| crystal | symmetry | case | functional | remark | result | lab value |
|---|---|---|---|---|---|---|
| MgGePBi | R3m | -1.6% uniaxial strain along [1-100] | PBE+D3(BJ) | - | ⟨vF⟩ 7.743 10⁵ m/s | - |
| YAl2 | Fd-3m | at 2 GPa | WC | - | electronic DOS in a window of about ±0.2 eV centered on the Fermi energy 0.619 states/eV per atom | - |
| CuS | P42/mmc | +3% biaxial strain in the (001) plane | PBEsol | - | electronic DOS in a window of about ±0.2 eV centered on the Fermi energy 0.383 states/eV per atom; ⟨vF⟩ 6.425 10⁵ m/s; elastic strain energy 8.564 meV atom⁻¹ | - |
| trigonal Ag₃IBr₂ | P-3m1 | - | r2SCAN | - | formation energy from the elements -0.49 eV/atom | - |
| zircon (ZrSiO₄) | - | biaxial ε∥ = +1.5%, (001) plane | PBEsol | - | a-axis lattice constant 6.717 angstrom; c lattice constant 5.933 angstrom; mass per unit volume 4.548 g cm⁻³; average nearest-neighbor distance 1.726 angstrom; minimum first-shell distance around O 1.638 angstrom; maximum distance from O to its first-shell neighbors 1.638 angstrom | unstrained ZrSiO4 (zircon, I41/amd): a = 6.61, c = 6.01 Å, density 4.6 g/cm³ (pycnometry) |
| CoHfF6 | Fm-3m | - | r²SCAN+rVV10 | doubtful: the run may have ended in a false, metastable or unconverged electronic or spin state | electronic DOS in a window of about ±0.2 eV centered on the Fermi energy 0.971 states/eV per atom | - |
| cubic TaGe | F-43m | - | WC+SOC | - | calculated Eg 0.00 eV | - |
| monoclinic ZnMg₂CdS₃Se | Cm | - | PBEsol | - | volume per atom 23.0 Å³ per atom | - |
| MgAgAs-type SnAuSc | - | - | PBEsol | - | bulk modulus K 102 GPa | - |
| antifluorite rubidium sulfide | Fm-3m | - | PBEsol | without LO-TO splitting | highest-frequency Γ mode without LO–TO splitting 146 cm^-1 | - |
| K2NiF4-type strontium orthostannate | I4/mmm | biaxial ε∥ = -2.4%, (100) plane | PBEsol | - | calculated minimum vertical band gap 3.505 eV | unstrained Sr2SnO4 (Cmce): optical gap 4.6 eV (roughly, at an unstated temperature, by optical absorption) |
| Sc2AlN3 | P-3m1 | - | GW (G0W0 from PBE) | - | calculated minimum vertical band gap 2.942 eV | - |
| cubic ReBa₂LiO₆ | Fm-3m | using the LiSr₂ReO₆ cell parameters | PBEsol | - | isotropic shear modulus μ (Hill approximation) 69.05 GPa; VRH Young's modulus 179.4 GPa; C11 216.1 GPa; C12 115.6 GPa; C44 85.41 GPa | - |
| monoclinic SnGeSi₂O₈ | C2 | biaxial ε∥ = +1.5%, (001) plane | LDA | - | calculated Eg 3.15 eV | - |
| Pb2SeTe | R-3m | +1% biaxial strain in the (0001) plane | LDA | without LO-TO splitting | highest-frequency Γ mode without LO–TO splitting 125 cm^-1 | - |
| orthorhombic Mn₂Ca₃O₇ | Cmc2₁ | under uniaxial strain of +1.5% in the [001] direction | PBEsol | - | conduction-band effective mass 1.36 m_e | - |
| orthorhombic hafnium silicate | Fmmm | - | r2SCAN | - | volume per atom 23.3 Å³ per atom | HfSiO4 (I41/amd): volume 10.73 Å³/atom (diffraction) |
| trigonal ZnMnO₂ | P3m1 | biaxial ε∥ = -1.5%, (0001) plane | rigid-ion Morse (force field) | - | volume per atom 12.6 Å³ per atom | - |
| rhombohedral AlGa | R-3m | biaxial ε∥ = -2%, (0001) plane | rSCAN | doubtful: the k-mesh, or the interpolation on it, may be too coarse | volume per atom 16.9 Å³ per atom | - |
| Cs2FeGe2O6 | C2221 | - | r2SCAN | - | largest local spin magnetic moment μ_spin 3.580 Bohr magnetons | - |
| tetragonal Hf₂BaSrO₆ | P4/mmm | using the SrPbHf₂O₆ cell parameters | HSE06@PBE | - | calculated minimum vertical band gap 5.725 eV | - |
| Ga2SeS | - | sheet | PBE | doubtful | CBM depth below vacuum 4.15 eV | - |
| trigonal Bi₈Se₃S | P3m1 | under uniaxial strain of +2.4% in the [0001] direction | GFN1-xTB (tight binding) | doubtful: it relaxed to a cell whose proportions differ from the given one's by over 8% | volume per atom 28.0 Å³ per atom | - |
| trigonal AlGa₂SbAs₂ | P3m1 | - | WC | - | volume per atom 24.8 Å³ per atom | - |